SrGa2B2O7 (Cmcm)
functional: r2SCAN
V/N: 11.7 Å³ per atom
expt.: volume 11.67 Å³/atom (diffraction)

Ca2Mg9Rh4 intermetallic (I4/mmm, tetragonal)
functional: r2SCAN
V/N: 19.1 Å³ per atom

VRhIr2Pt2 intermetallic (C2/m, monoclinic), (001) face
functional: r2SCAN
r2SCAN E_ads(H2O, molecular): -0.32 eV

π-DyBO3
functional: HSE06
remark: 4f levels left out
calculated band gap E_g: 7.25 eV